Computed values

Within HSE06@PBE, anticotunnite Cs₂Se (001) (10.7 Å film) is found to have a calculated smallest direct gap of 2.375 eV.
Within GGA-PBE, trigonal InAlN₂ (112̄0) (No. 156) (6.6 Å film) is found to have a calculated smallest direct gap of 1.208 eV. Measurements on Al0.5In0.5N (alloy, wurtzite, P63mc) find an optical gap of 2.56 eV (film, sputtered on sapphire, degenerate n-type 10^20-10^21 cm-3, Burstein-Moss shifted).
In4PNAs2 (Pm) was studied in GGA-PBEsol, where its volume equals 23.9 Å³ per atom.
monoclinic Mg₃Zn₅Te₈ (No. 8) was studied in GGA-PBE, where its mean distance from Mg to its 4 nearest neighbours equals 2.801 Å and its mean distance from Zn to its 4 nearest neighbours equals 2.691 Å.
Within GGA-PBEsol, hcp Rh (0001) (No. 194) (10.8 Å film) is found to have a mean distance to the nearest neighbour of 2.648 Å, a distance between the film's outermost nuclei of 8.602 Å and a shortest distance between two atoms of 2.643 Å.
A sheet of NbS2 (P-3m1) (1 layer) was studied in PBE+D3(BJ), where its mean distance to the nearest neighbour equals 2.472 Å, its height between the outermost atoms equals 3.101 Å and its lattice constant a equals 3.335 Å.
Within DFT-LDA, rhombohedral MgPbO₃ (112̄0) (No. 161) (5.4 Å film) is found to have an electron affinity of 6.38 eV.
Within PBE+D3(BJ), a sheet of alpha-PtO2 (P-3m1) (4 layers) is found to have a cleavage energy of 0.52 J/m².
Within r²SCAN+D3(BJ), a substitutional Cd impurity at the In site (site 2 of 3) in trigonal In₃GaTe₄ (No. 156) (16.7% Cd) (remark: doubtful) is found to have a net spin moment of the cell of 0.139 μB and a largest spin moment on one atom of 0.025 μB.
A sheet of GaS (R-3m) (3 layers) was studied in PBE+D3, where its calculated smallest direct gap equals 1.974 eV. Experiment gives GaS (3-layer polytype, R-3m) a band gap of 2.55 eV (film, room-temperature photoluminescence).
Within PBE+D3(BJ), a substitutional Ta impurity at the Mo site (site 3 of 3) in orthorhombic WMo₃S₈ (No. 25) (1 in 6) is found to have a lattice constant a of 3.177 Å, a lattice constant b of 11.94 Å, a lattice constant c of 5.502 Å, a mean distance from the doped site to its 6 nearest neighbours of 2.429 Å and a change in volume per atom of 0.536 %.
Within GGA-PBE, rhombohedral Pd₄Si₃Ge (No. 146) is found to have a formation energy of -0.36 eV per atom.
The (11-20) surface of PbSnSe2 (R-3m) (4.3 Å film) was studied in HSE, where its ionization potential equals 5.03 eV.
P substituting for Te in tetradymite-type Sb2SeTe2 (R-3m) (under +2% of biaxial strain in the (0001) plane, 12.5% P) was studied in PBE+D3(BJ), where its lattice constant a equals 4.272 Å, its lattice constant c equals 27.98 Å, its mean distance from the doped site to its 3 nearest neighbours equals 2.673 Å and its change in volume per atom equals -2.387 %.
Bi substituting for Sn (4-fold site) in spinel Sn3N4 (Fd-3m) (1 in 12) was studied in GGA-PBEsol (remark: doubtful), where its net spin moment of the cell equals 0.160 μB and its largest spin moment on one atom equals 0.024 μB.
Within HSEsol, a substitutional C impurity at the N site (next to 6 Al) in cubic Al₃InN₄ (No. 221) (12.5% C) is found to have a calculated gap between filled and empty levels of 0.000 eV.